First-principles data

Compound; Space group; System; Method; Calculated E_gap [eV]; observed
TaPt2Se5Te; Cm; -; HSE06+D3(BJ); 0.00; -
BaAu2SnS2Se2; C2; -; r2SCAN; 1.15; -
calcite CaCO3; -; (10-10) in-plane biaxial strain of +2.25%; GW (G₀W₀@HSE06); 8.49; -
ordered ScTe0.5S0.5; P63/mmc; -; LDA; 0.00; -
Cd2Zn3S3Se2; Imm2; +2% biaxial strain in the (010) plane; HSE06; 2.09; -
HfTi2Fe3Al6; Imm2; using the HfTi2Ru3Al6 cell parameters; PBEsol0; 1.48; -
Ta2Se; P4/nmm; -; PBEsol; 0.00; band gap 0 eV (a metal, no gap)
α-AgGaO2; -; uniaxially strained by +2% along [11-20]; GLLB-SC; 1.56; unstrained AgGaO2 (α, R-3m): band gap 2.4 eV
GaAlB2As4; Amm2; -; HSEsol; 1.31; -
SrNiSeO6; P312; -; HSE06; 3.23; -
Ga2BiSbO8; Immm; on the lattice of Al2BiSbO8; HSE06; 2.32; -
Ca2SiGeO6; Fm-3m; -; WC; 2.16; -
K2SnSe3; P-1; -; HSE06; 2.66; -
La3TaO7; C2221; -; PBEsol0; 5.99; La3TaO7 (orthorhombic weberite, Cmcm): band gap 4.6 eV
RbKNaBi; F-43m; -; r2SCAN; 0.63; -
RbCuO; I4/mmm; -; r2SCAN+D3(BJ)-ATM; 1.52; -